DFT results

- trigonal Cu₂BaTe₂ (P3̄m1, #164): DFT-r2SCAN (remark: without LO-TO splitting) highest zone-center phonon frequency 147 cm⁻¹
- monoclinic barium trisulfide (C2/m, #12): DFT (LDA) volume 23.5 Å³ per atom [experimental value: BaS3 (P21212): volume = 24.16 Å³/atom (diffraction)]
- tetragonal Al₂InP₂As (I4̄m2, #119): DFT-PBEsol (remark: doubtful) mean electron effective mass 0.33 electron masses
- monoclinic Sr₅BaSSe₃Te₂ (Cm, #8), uniaxial ε_[100] = -2.4%, ε⊥ = 0: r2SCAN+D4 energy relative to the unstrained cell 5.909 meV/atom, uniaxial stress, positive in tension -2.492 GPa
- trigonal TlGeSbBr₆ (P312, #149): OFR2 formation energy -0.81 eV per atom
- hexagonal magnesium boron nitride, under 8 GPa pressure: DFT-HSE06 volume 11.6 Å³ per atom [experimental value: Mg3BN3 (P63/mmc) at ambient pressure: volume = 12.46 Å³/atom (diffraction)]
- tetragonal hafnium orthosilicate (I4₁/amd, #141): DFT-r2SCAN volume 10.7 Å³ per atom [experimental value: volume = 10.73 Å³/atom (diffraction)]
- tetragonal CaKRbO₂ (I4mm, #107): DFT-PBEsol volume 24.3 Å³ per atom
- tetragonal In₂ZnSiP₄ (I4̄2m, #121): DFT-PBEsol formation energy -0.24 eV per atom
- Ga2AlN3 (P3m1), at 20 GPa: PET-MAD-S 1.6 (machine-learned potential) mean lattice thermal conductivity at 300 K 201.6 W/(m K), lattice thermal conductivity across the c axis at 300 K 222.3 W/(m K), lattice thermal conductivity along the c axis at 300 K 160.3 W/(m K), mean lattice thermal conductivity at 300 K with a single isotope of each element 232.7 W/(m K)
- monoclinic AlWO₄ (C2/m, #12), +1% equibiaxial strain in (010), other strain components zero: DFT-PBEsol lowest optical phonon at the zone centre (negative if imaginary) 153.4 cm⁻¹
- rhombohedral Al₄Ga₃InSb₈ (R3m, #160): DFT-r2SCAN transverse speed of sound in a polycrystal 2.543 km/s, elastic Debye temperature 270.8 K